Calculated properties

Calculations on K2HgSiS2Se2 (space group C2) with DFT (PBEsol) yield an electron effective mass m* of 0.21 m_e.
With HSE03, we obtain for B2 rhodium aluminide (space group Pm-3m) (-3% (110) biaxial strain) a frequency of the lowest Γ-point optical mode (negative values denote imaginary frequencies) of 267.6 1/cm.
With DD-RSH-CAM, we obtain for Zn3PCl2I (space group Pm) a calculated bandgap energy of 3.6 eV.
With hybrid DFT (HSE06), we obtain for CsRbSeF6 (space group P3m1) a formation energy per atom of -2.3 eV per atom.
With DFT-LDA, we obtain for Mo2RuNi (space group Pmmm) a D(E) averaged from about 0.2 eV below to about 0.2 eV above EF of 0.947 states/eV per atom and a mean Fermi speed of 3.535 10⁵ m/s.
With DFT (PBEsol), we obtain for BaAlGaB2O7 (space group R3) (+1.2% uniaxial strain along [11-20]) (remark: without LO-TO splitting) a top zone-centre optical mode of 1280 1/cm.
Calculations on Y6O (space group P-31m) with SevenNet-l3i5 (machine-learned potential) yield a bulk modulus B0 of 36 GPa.
With DFT (PBEsol), we obtain for In4N3Sb (space group Pmm2) (remark: without LO-TO splitting) a top zone-centre optical mode of 544 1/cm.
Calculations on TiCuZn (space group P4mm) with PET-OMat-S (machine-learned potential) yield an elastic stiffness constant C44 of 72.73 GPa and a Poisson's ratio (Hill) of 0.361.
With HSE06+D3(BJ), we obtain for Nb2S (space group P4/nmm) (remark: without LO-TO splitting) a top zone-centre optical mode of 340 1/cm.
Calculations on AgCdInSe3 (space group Cm) with DFT (r2SCAN) yield an a of 14.29 Å, a b-axis length of 4.289 Å, a cell length c of 6.157 Å, a mass per unit volume of 5.577 g/cm3, a nearest-neighbor distance averaged over all atoms of 2.603 Å and a conventional unit cell angle β of 115.5 °.
With DFT (r2SCAN), we obtain for Ga2AlBN4 (space group P3m1) (remark: without LO-TO splitting) a top zone-centre optical mode of 1115 1/cm.
With hybrid DFT (HSE06), we obtain for Ir2CuZn (space group P4mm) a D(E) averaged from about 0.2 eV below to about 0.2 eV above EF of 0.458 states/eV per atom, a mean Fermi speed of 5.022 10⁵ m/s, an arithmetic mean of the Voigt and Reuss shear moduli of 100.7 GPa, a VRH Young's modulus of 258.1 GPa, an elastic stiffness constant C11 of 417.4 GPa and an elastic stiffness constant C12 of 101.4 GPa.
With PET-MAD-S 1.6 (machine-learned potential), we obtain for ordered Ge0.5Si4.5C (space group Pmm2) (+1.6% [100] uniaxial strain) an energy difference ΔE with respect to the unstrained lattice of 1.753 meV/atom and a uniaxial stress (tension positive) of 2.369 GPa.
With DFT (PBEsol), we obtain for Cs2CN2 (space group C2/m) a directionally averaged hole effective mass (harmonic mean) of 1.737 m_e.
Calculations on Mg2GaSi (space group Amm2) (-1.5% [100] uniaxial strain) with DFT (r2SCAN) (remark: without LO-TO splitting) yield a top zone-centre optical mode of 348 1/cm.
With DFT-LDA, we obtain for NbN (space group P-62m) a volume per atom of 11 Å³ per atom. In the lab, NbN (Fm-3m) shows a volume of 10.52 Å³/atom (diffraction).
With hybrid DFT (HSE06), we obtain for Mn2C (space group I4/mcm) (keeping the Mn2B lattice) (remark: doubtful) a frequency of the lowest Γ-point optical mode (negative values denote imaginary frequencies) of -358.4 1/cm.
With DFT (PBEsol), we obtain for WMoN (space group P4/nmm) (remark: without LO-TO splitting) a top zone-centre optical mode of 594 1/cm.
Calculations on ZrTa2Ga4 (space group I4/mmm) with MS2 yield a D(E) averaged from about 0.2 eV below to about 0.2 eV above EF of 0.241 states/eV per atom.
Calculations on NiAs-type scandium monotelluride (-1% (11-20) biaxial strain) with OFR2 yield a D(E) averaged from about 0.2 eV below to about 0.2 eV above EF of 0.774 states/eV per atom, an energy difference ΔE with respect to the unstrained lattice of 1.946 meV/atom and a mean biaxial stress (tension positive) of -1.208 GPa.
With DFT (r2SCAN), we obtain for Au5Al (space group P-62m) a mass per unit volume of 16.45 g/cm3, a nearest-neighbor distance averaged over all atoms of 2.836 Å, an a of 5.032 Å, a cell length c of 4.658 Å and an average distance from the Au site to its 12 nearest neighbors of 2.892 Å.
With DFT (PBEsol), we obtain for NbRh4Al5 (space group P4/mmm) an electrical resistivity at 300 K of 12 μΩ-cm.
With hybrid DFT (HSE06), we obtain for CaAlNi4 (space group F-43m) a calculated bandgap energy of 0.0 eV.
With hybrid DFT (HSE06), we obtain for Mn2SiSe4 (space group Cmmm) a magnetization M of 0.0 μB/atom.
With DFT (r2SCAN), we obtain for chalcopyrite-type zinc germanium phosphide (-1.5% (001) biaxial strain) an energy difference ΔE with respect to the unstrained lattice of 4.078 meV/atom and a mean biaxial stress (tension positive) of -2.236 GPa.
Calculations on Sr2KTl3O4 (space group Cm) with rVV10 yield an average distance d_avg from Tl to the 3 nearest atoms of 2.575 Å and an average distance d_avg from K to the 3 nearest atoms of 2.723 Å.
With vdW-DF3-opt2, we obtain for ordered Nb0.25Ta0.75 (space group P42/mmc) a volume per atom of 18 Å³ per atom.
With SCAN+rVV10, we obtain for Sc6O (space group P-31m) (at 2 GPa) a volume per atom of 20 Å³ per atom.
With DFT (r2SCAN), we obtain for ordered Sc2Hf0.5Ti0.5In3 (space group I4/mmm) ((001)-plane biaxial strain: +2.25%, cell clamped out of plane) a nearest-neighbor distance averaged over all atoms of 3.140 Å, a minimum first-shell distance around Hf of 3.106 Å and a longest Hf bond length in the first coordination shell of 3.204 Å.
Calculations on ordered Cd0.8Hg0.2S0.2Se0.2Te0.6 (space group Cm) with SevenNet-0 (machine-learned potential) yield an arithmetic mean of the Voigt and Reuss shear moduli of 9.71 GPa, a VRH Young's modulus of 26.67 GPa, a highest Gamma-point phonon wavenumber of the calculated cell of 225.9 1/cm, a ΔE_mix vs. Cm Cd5SSeTe3 and Cm Hg5SSeTe3 of -10.29 meV/atom, a Poisson's ratio (Hill) of 0.374 and an aggregate compressional wave velocity VP of 2.887 km/s.
With hybrid DFT (HSE06), we obtain for Sr2ScTaO6 (space group I4/m) a calculated bandgap energy of 5.1 eV.